B2 PdAl was studied in LAK, where its formation energy from the elements equals -0.75 eV per atom. Measurements on PdAl (phase not stated) find a formation enthalpy of -39 kcal/mol, or -0.846 eV/atom (298 K).
1T-ZrS2 [P-3m1] was studied in LDA, where its electronic contribution to the dielectric constant equals 11.3. When it is measured, the electronic permittivity is 9.23 (in the basal plane, infrared reflectivity).
tetragonal LiYF4 was studied in BLYP, where its formation energy from the elements equals -3.92 eV per atom.
Within rev-vdW-DF2, hetaerolite (ZnMn2O4) is found to have a calculated electronic band gap of 0.77 eV. Measurements on it find a band gap of 1.7 eV (spinel, p-type).
Within HSE06, ThOTe [P4/nmm] (remark: it relaxed far from the starting structure) is found to have a calculated electronic band gap of 1.37 eV. In the lab, ThOTe (P4/nmm) shows an optical gap of 1.45 eV (at an unstated temperature, by optical absorption, on a single crystal).
Cs2ZnGe3Se8 [P212121] was studied in PBEsol, where its formation energy from the elements equals -0.63 eV per atom.
Within optB86b-vdW, Co3O4 [Fd-3m] (remark: without LO-TO splitting) is found to have a maximum zone-center phonon frequency (no LO-TO splitting) of 632 1/cm. When Co3O4 (Fd-3m) is measured, the highest zone-centre phonon is 689.6 cm⁻¹ (polycrystal, 295 K, Raman).
the europium boride EuB6 [Pm-3m, #221] was studied in PBE+D3, where its formation energy from the elements equals -0.50 eV per atom.
Within r²SCANh, cubic Rb2TeBr6 (at the r2SCAN+rVV10 geometry) is found to have a calculated electronic band gap of 2.48 eV. In the lab, Rb2TeBr6 (Fm-3m) shows an optical gap of 2.07 eV (powder, UV-visible absorption edge).
Within r²SCAN+U, LuMnO3 [P63cm] is found to have a total magnetic moment per atom of 0.27 μB/atom.
Within optB88-vdW, C49 ZrSi2 is found to have an isotropic modulus of rigidity of 91.2 GPa, a Young's modulus of a randomly oriented polycrystal of 219 GPa, a ν_iso of 0.202, a C11 of 228 GPa, a C12 of 73.8 GPa and a C13 of 80.7 GPa. As measured, it has a Young's modulus of 270 GPa (orthorhombic) and a Poisson's ratio of 0.22.
Within PBE+D3, hexagonal Mn5Si3 [P63/mcm] is found to have a mean atomic volume of 11.2 Å³/atom. Experiment gives it a volume of 12.38 Å³/atom (diffraction).
CdO [Fm-3m] was studied in r²SCANh, where its mean atomic volume equals 12.9 Å³/atom. Experimentally, CdO (Fm-3m) has a volume of 12.95 Å³/atom (diffraction).
zinc-blende CuCl was studied in SCAN, where its calculated electronic band gap equals 0.91 eV. In the lab, it shows a band gap of 3.42 eV (single crystal, direct).
the cesium cadmium tin selenide Cs2CdSn3Se8 [P2_12_12_1, #19] was studied in rev-vdW-DF2, where its mean atomic volume equals 33.5 Å³/atom. In experiments on it, the volume is 33.44 Å³/atom (293 K, diffraction).
β-UO3 was studied in r²SCANh, where its mean atomic volume equals 15.3 Å³/atom. Measurements on UO3 (Pm-3m) find a volume of 18.06 Å³/atom (diffraction).
Within revTPSS, calcite (CaCO3) is found to have a C33 of 81.4 GPa, a C44 of 33.4 GPa and a C66 of 44.5 GPa. In experiments on it, the C33 is 84.3 GPa (calcite, single crystal), the C44 is 33.5 GPa (calcite) and the C66 is 43.3 GPa (calcite, single crystal).
the gallium tin sulfide Ga2Sn2S5 [Pna2_1, #33] was studied in vdW-DF3-opt2, where its cell parameter a equals 12.417 Å, its lattice parameter b equals 6.228 Å and its lattice parameter c equals 10.900 Å. In experiments on it, a = 12.41, b = 6.22, c = 10.88 Å (diffraction, on the paper's own axes).
Within revPBE+D3, Magnéli phase W18O49 is found to have a local spin moment on W of 0.00 Bohr magnetons.
chalcopyrite MgSiP2 was studied in BEEF-vdW, where its mean atomic volume equals 21.2 Å³/atom. When it is measured, the volume is 20.65 Å³/atom (diffraction).
Within r²SCANh, CsCuZrS3 [Cmcm] is found to have a calculated minimum direct band gap of 1.48 eV. As measured, CsCuZrS3 (Cmcm) has a band gap of 1.42 eV (diffuse reflectance).
Within vdW-DF-cx, the cesium cadmium telluride Cs2Cd3Te4 [Ibam, #72] is found to have a mean atomic volume of 37.3 Å³/atom. In experiments on it, the volume is 37.08 Å³/atom (diffraction).
Ni3TeO6 [R3, #146] (r2SCAN+U relaxed structure) was studied in mTASK, where its calculated electronic band gap equals 2.40 eV. As measured, Ni3TeO6 (R3) has a band gap of 2.6 eV (single crystal, optical transmittance).
Within optB86b-vdW, zinc-blende CdSe [F-43m, #216] is found to have a mean atomic volume of 28.9 Å³/atom. When CdSe (P63mc) is measured, the volume is 28.05 Å³/atom (diffraction).
Within PBE+U, the copper cobalt tin sulfide Cu2CoSnS4 [I-42m, #121] (remark: the highest of several in any direction) is found to have a ν_LO(Γ) of 327 1/cm.
Within HSEsol, pyrophanite (MnTiO3) (remark: without LO-TO splitting) is found to have a maximum zone-center phonon frequency (no LO-TO splitting) of 708 1/cm. In experiments on it, the highest zone-centre phonon is 684 cm⁻¹ (ilmenite, ceramic, 300 K, Raman spectroscopy).
Within optB86b-vdW, half-Heusler TiPtSn is found to have a formation energy from the elements of -0.82 eV per atom.
Cr5Si3 [I4/mcm] was studied in RPBE (remark: in its own antiferromagnetic order), where its total magnetic moment per atom equals 0.00 μB/atom.
rock-salt VO [Fm-3m] was studied in PBE, where its formation energy from the elements equals -1.66 eV per atom. In experiments on VO (Fm-3m), the formation enthalpy is -426.38 kJ/mol.
Within HISS, cristobalite-type BPO4 [I-4] (on the r2SCAN structure) is found to have a calculated electronic band gap of 10.69 eV.
rock-salt LiBr [Fm-3m] (on the r2SCAN structure) was studied in LC-ωPBE, where its calculated minimum direct band gap equals 11.27 eV. In experiments on it, the band gap is 7.95 eV (NaCl structure).
Within optB88-vdW, WAl4 intermetallic [Cm, #8] is found to have a cell parameter a of 5.282 Å, a lattice parameter b of 17.855 Å, a lattice parameter c of 5.251 Å and a crystallographic angle β of 100.15 °.